First-principles data

PBEsol predicts that Al5As2Sb3 [I-4m2] (+1.5% equibiaxial strain in (001)) (remark: without LO-TO splitting) has a highest zone-center phonon frequency of 344 cm-1.
PBEsol gives Sn6S5Se [Amm2] (under 2 GPa pressure) a longest distance from Se to its first shell of neighbours of 2.920 Å and a change in volume of -4.080 %.
PBEsol predicts that Mg2Cd2TeSe3 [R3m] has an elastic Debye temperature of 193.1 K.
PBE+D3(BJ) predicts that MoSSe [P-6m2] (-2.4% strain along [1-100], no Poisson relaxation) has an energy relative to the unstrained cell of 7.611 meV/atom and a uniaxial stress, positive in tension of -5.433 GPa.
PBE gives In2Ga3P2As3 [Imm2] a volume of 24.8 Å³/atom.
LDA gives Ta2V3Si [P63/mmc] (remark: doubtful: it includes the strain energy of another functional's geometry) a formation energy of -0.36 eV/atom.
vdW-DF-cx gives BaPbHf2O6 [P4/mmm] a calculated smallest direct gap of 3.384 eV.
PBE gives Pb5SSe4 [I4/mmm] (-2.25% equibiaxial strain in (110)) an energy relative to the unstrained cell of 13.29 meV/atom and a mean in-plane stress, positive in tension of -3.383 GPa.
PBE predicts that rhombohedral BaTiO3 [R3m] (at 6 GPa) has a lattice constant a of 5.656 Å, a lattice constant c of 6.950 Å, a density of 6.033 g/cm³, a mean distance to the nearest neighbour of 2.069 Å, a shortest distance from Ba to its first shell of neighbours of 2.776 Å and a longest distance from Ba to its first shell of neighbours of 2.894 Å. As measured, BaTiO3 (P4mm) at ambient pressure has a density of 6.1 g/cm³. As measured, BaTiO3 (R3m) at ambient pressure has a = 5.656, c = 6.953 Å (diffraction).
r2SCAN predicts that wurtzite AlSb (-2.25% equibiaxial strain in (10-10)) has an energy relative to the unstrained cell of 11.34 meV/atom and a mean in-plane stress, positive in tension of -2.778 GPa.
PBEsol gives InSb4AlN6 [P3m1] a volume of 17.0 Å³/atom.
PBE gives PbZnTe2 [R-3m] (remark: doubtful: it includes the strain energy of another functional's geometry) a formation energy of -0.25 eV/atom.
PBE predicts that MnPtGe [P63/mmc] (non-spin-polarized) has a volume of 14.0 Å³/atom.
PBEsol gives Ga3Al3P5As [P3m1] a hole mass (harmonic mean over directions) of 0.331 m_e, a shear modulus (Hill average) of 46.67 GPa, a Young's modulus (Hill average) of 117.9 GPa, an elastic constant C11 of 151.6 GPa and an elastic constant C12 of 55.28 GPa.
MEAM (force field) predicts that MnFeCo3Ni3 [R-3m] (-0.75% equibiaxial strain in (0001)) has an energy relative to the unstrained cell of 1.399 meV/atom and a mean in-plane stress, positive in tension of -2.697 GPa.
PBE+U predicts that LiVF5 [C2/c] has a lattice constant a of 8.075 Å, a lattice constant b of 7.220 Å, a lattice constant c of 7.614 Å and a β of the conventional cell of 118.5 °.
PBE predicts that PdNiGeSi [Pmn21] has a volume of 14.5 Å³/atom.
PBE predicts that HfWVC3 [P-3m1] (under 15 GPa pressure) has a volume of 10.1 Å³/atom.
PBEsol gives cubic perovskite LaAlO3 (+4.5% (111) biaxial strain, out-of-plane dimension fixed) a calculated band gap of 3.11 eV. Experiment gives unstrained LaAlO3 (phase not stated) a band gap of 5.8 eV.
SevenNet-0 (machine-learned potential) gives LuScPCl [R3m] a bulk modulus of 39 GPa.
r2SCAN predicts that Ta2O5 [Pmm2] (-3% biaxial strain in the (001) plane) has a longest distance from O to its first shell of neighbours of 2.229 Å and a strain normal to the (001) plane of 2.223 %.
PBEsol predicts that CdMnSSe [Cm] (-0.5% equibiaxial strain in (001)) has a net magnetic moment of 1.25 μB/atom.
PBE+D3(BJ) gives TiSTe [R3m] (under 2 GPa pressure) a lattice constant a of 3.442 Å, a lattice constant c of 18.26 Å, a density of 5.516 g/cm³, a mean distance to the nearest neighbour of 2.520 Å and a mean distance from the Ti site to its 3 nearest neighbours of 2.388 Å.
r2SCAN gives ZrTi3O8 [P2] (+1.6% uniaxial strain along [001], other dimensions held) a mean distance to the nearest neighbour of 1.899 Å, a shortest distance from O to its first shell of neighbours of 1.867 Å and a longest distance from O to its first shell of neighbours of 2.204 Å.